formula & space group & system & method & remark & result & experiment \\
\hline
(001) Mg$_{2}$Y surface & I4$_{1}$/amd & 6.9 Å thick layer & HSE06 hybrid DFT & doubtful: it includes the strain energy of another functional's geometry & specific surface energy 0.83 J/m2 & - \\
Cu2HgSiS4 & Pmn21 & Cr substituting for Hg, 1 in 4 & DFT (PBEsol) & - & total spin magnetic moment of the cell 4 Bohr magnetons; maximum atom-resolved spin moment 3.318 Bohr magnetons & - \\
Sc$_{4}$WRu$_{5}$ & P4/mmm & - & r2SCAN meta-GGA & - & V/N 16.0 A^3/atom & - \\
ZnMoO4 & P2/c & (110) surface, 7.2 Å film & DFT-LDA & - & theoretical energy band gap 2.67 eV & bulk ZnMoO4 (P2/c): band gap 3.17 eV (powder, diffuse reflectance) \\
Zr$_{2}$Ta$_{2}$AlC$_{3}$ & P3m1 & neutral Ta-on-Zr antisite defect (Ta$_\text{Zr}$) (site 2 of 4), pure-element reservoirs, 48-atom supercell & r²SCAN+SOC & - & ΔE$_{f}$ 0.22 eV & - \\
Ba$_{2}$SeTe & R$\bar{3}$m & substitutional Sb on the Te site (Sb$_\text{Te}$), substituted fraction x = 1/7 & HSE06+SOC & - & total spin magnetic moment of the cell 0.998 Bohr magnetons; maximum atom-resolved spin moment 0.417 Bohr magnetons; largest absolute orbital contribution to an atom's magnetic moment 0.377 Bohr magnetons & - \\
Ta$_{3}$WC$_{3}$ & R3m & neutral interstitial O (O$_\text{i}$), supercell of 28 atoms & r2SCAN meta-GGA & - & DOS near E$_{F}$ (about ±0.4 eV) 0.346 states/eV per atom & - \\
Mg$_{2}$CdZn$_{2}$Se$_{5}$ & I$\bar{4}$m2 & - & HSE06 hybrid DFT & - & theoretical direct band gap 2.413 eV & - \\
In$_{5}$GaAs$_{2}$Sb$_{4}$ & Pm & substitutional Sn on the Sb site (Sn$_\text{Sb}$) (site 4 of 4), substituted fraction x = 1/8 & r2SCAN meta-GGA & - & ΔE$_{sub}$ 0.24 eV & - \\
(10$\bar{1}$0) CoPt$_{5}$ surface & P$\bar{6}$2m & 16.4 Å thick layer & HISS & - & workfunction 5.06 eV & - \\
(101) MoSi2-type Au$_{2}$Al surface & I4/mmm & 15.6 Å thick layer & r2SCAN meta-GGA & - & workfunction 4.77 eV & - \\
Hf5MoN6 & P-62m & (10-10) surface, 9.2 Å film & DFT (PBEsol) & - & DOS near E$_{F}$ (about ±0.2 eV) 0.488 states/eV per atom & - \\